DFT results

1. LiMg<sub>6</sub>Ga<sub>2</sub>AlTe<sub>9</sub> (C222, #21): r²SCAN+rVV10 atomic volume 32 Å3/atom
2. Mn<sub>3</sub>Ge (Cmcm, #63): r2SCAN meta-GGA atomic volume 15 Å3/atom
3. strontium peroxide (Pa-3, #205): r²SCAN+rVV10 atomic volume 16 Å3/atom [expt.: SrO2 (I4/mmm): volume 13.76 Å³/atom (diffraction)]
4. Cs<sub>5</sub>SnAs<sub>2</sub>P (Pnma, #62): r²SCAN+rVV10 atomic volume 40 Å3/atom
5. Ac<sub>2</sub>BiO<sub>2</sub> (Cmce, #64): r2SCAN meta-GGA atomic volume 26 Å3/atom
6. PaTa2B3O12 (P-1): r2SCAN meta-GGA atomic volume 10 Å3/atom
7. Tb<sub>2</sub>Al (I4/mcm, #140): DFT (PBEsol) atomic volume 26 Å3/atom
8. Li<sub>3</sub>Y<sub>2</sub>GaN<sub>4</sub> (P-3m1, #164): r2SCAN meta-GGA atomic volume 11 Å3/atom
9. Y<sub>5</sub>C<sub>18</sub>P<sub>4</sub> (P-3m1, #164): r²SCAN+rVV10 atomic volume 14 Å3/atom
10. Lu<sub>3</sub>B<sub>3</sub>N (P-3m1, #164): r2SCAN meta-GGA atomic volume 13 Å3/atom
11. MoTeSe (R3m, #160): r²SCAN+rVV10 atomic volume 23 Å3/atom
12. LiLa<sub>3</sub>Ti<sub>2</sub>O<sub>9</sub> (P2<sub>1</sub>/c, #14): HSE06 hybrid DFT atomic volume 12 Å3/atom
13. AgTe<sub>5</sub> (Cmcm, #63): rev-vdW-DF2 atomic volume 30 Å3/atom
14. AgGaSi<sub>2</sub>P<sub>4</sub> (I-4, #82): r2SCAN meta-GGA atomic volume 20 Å3/atom
15. Nb<sub>2</sub>NiTe<sub>6</sub> (C2/m, #12): r²SCAN+rVV10 atomic volume 26 Å3/atom
16. ScTi<sub>6</sub>Sn<sub>4</sub> (R-3m, #166): r2SCAN meta-GGA atomic volume 20 Å3/atom
17. NaTl<sub>3</sub>Cl<sub>4</sub> (R3m, #160): r²SCAN+rVV10 atomic volume 30 Å3/atom
18. CaAgWReO<sub>8</sub> (P2/c, #13): r2SCAN meta-GGA atomic volume 13 Å3/atom
19. Sr<sub>2</sub>AgCu<sub>2</sub>V<sub>3</sub>O<sub>12</sub> (C2/c, #15): r²SCAN+U atomic volume 14 Å3/atom
20. SrPbMgMoO<sub>6</sub> (I-4, #82): r2SCAN meta-GGA atomic volume 12 Å3/atom
21. Sm<sub>3</sub>VO<sub>7</sub> (C2/m, #12): r2SCAN meta-GGA atomic volume 15 Å3/atom
22. KCaCrO<sub>4</sub>F (P2<sub>1</sub>/c, #14): r2SCAN meta-GGA atomic volume 16 Å3/atom
23. LaAg<sub>4</sub>Cd<sub>7</sub> (I4<sub>1</sub>/a, #88): r2SCAN meta-GGA atomic volume 21 Å3/atom
24. Hf<sub>2</sub>Ti<sub>2</sub>N<sub>5</sub> (Cmcm, #63): r2SCAN meta-GGA atomic volume 11 Å3/atom